Crystal; Functional; Calculated VBM–CBM gap [eV]; expt.
B1 magnesia; evGW0@r2SCAN; 8.19; band gap 7.8 eV